{"compound": "CoSn3", "space_group": "P42/mnm", "method": "TPSS", "magnetization M [μB/atom]": 0.2}
{"compound": "monoclinic AlGa₃In₂P₆", "space_group": "Cm", "method": "HSE06@PBE", "computed band gap [eV]": 1.9}
{"compound": "FePt2Pd", "space_group": "Pmmm", "method": "r2SCAN", "density of states within about 0.2 eV of the Fermi energy [states/eV per atom]": 0.633, "mean carrier speed at the Fermi energy [10⁵ m/s]": 4.885, "spin polarisation in the vicinity of the Fermi level [%]": -32.22, "maximum spin magnetic moment on a single atom [Bohr magnetons]": 3.517}
{"compound": "WMoN2", "space_group": "Pmm2", "system": "-2% biaxial strain in the (100) plane", "method": "LDA (VWN)", "density of states within about 0.2 eV of the Fermi energy [states/eV per atom]": 0.518}
{"compound": "monoclinic GeSi₃VW", "space_group": "Cm", "method": "PBEsol", "ΔEf [eV/atom]": -0.4}
{"compound": "bcc Ti", "method": "MACE-MPA-0 (machine-learned potential)", "elastic constant C11 [GPa]": 71.18, "elastic constant C12 [GPa]": 94.95, "elastic constant C44 [GPa]": 31.88}
{"compound": "monoclinic AlLaO₆Y₂", "space_group": "Cm", "method": "MACE-MPA-0+D3(BJ) (machine-learned potential)", "wavenumber of the lowest-lying optical phonon at the Brillouin zone centre (negative if imaginary) [cm⁻¹]": 64.02}
{"compound": "PbFCl-type ClNdO", "system": "ε = +1.5% along [100], all other strain components zero", "method": "PET-OMat-S (machine-learned potential)", "strain-induced change in total energy [meV/atom]": 1.701, "applied uniaxial stress (σ > 0 for tension) [GPa]": 1.885}
{"compound": "monoclinic S₅Sn₂Te₃Ti₂", "space_group": "Pm", "system": "under biaxial strain of -2.4% in the (001) plane", "method": "PBE+D3(BJ)", "computed band gap [eV]": 0.0}
{"compound": "orthorhombic AsIn₃P₂", "space_group": "Pmm2", "method": "GFN1-xTB (tight binding)", "atomic volume [Å³ per atom]": 27}
{"compound": "monoclinic Ge₄Si₇Sn", "space_group": "Cm", "system": "uniaxial strain ε = +0.75% along [010]", "method": "PBE", "computed band gap [eV]": 0.3}
{"compound": "rhombohedral HfO₄Ti", "space_group": "R-3m", "method": "LDA", "computed min. direct gap [eV]": 1.779}
{"compound": "tetragonal AlAuSeTe", "space_group": "P4/nmm", "system": "(001) in-plane biaxial strain of -1.5%, no out-of-plane cell relaxation", "method": "rev-vdW-DF2", "density of states within about 0.2 eV of the Fermi energy [states/eV per atom]": 0.234, "strain-induced change in total energy [meV/atom]": 6.735, "direction-averaged in-plane stress σip (positive for tension) [GPa]": -3.150}
{"compound": "tausonite (O₃SrTi)", "method": "PBEsol+U", "average electron effective mass [m_0]": 0.60, "measured": "electron mass 1.5 mₑ (a cyclotron mass, at a low temperature, by quantum oscillations, on electron-doped single crystals)"}
{"compound": "orthorhombic KLaO₆Ti₂", "space_group": "Amm2", "method": "PBE", "ΔEf [eV/atom]": -3.1}
{"compound": "KPd2O3", "space_group": "R-3m", "method": "PBE", "length of lattice vector a [angstrom]": 6.229, "lattice parameter c [angstrom]": 18.56, "D_calc [g/cm³]": 4.793, "mean distance to the closest neighbouring atom [angstrom]": 2.163, "minimum distance from K to its nearest neighbors [angstrom]": 2.695, "longest K–neighbour distance in the first coordination sphere [angstrom]": 2.818, "measured": "a = 6.073, c = 18.777 Å (powder X-ray diffraction)"}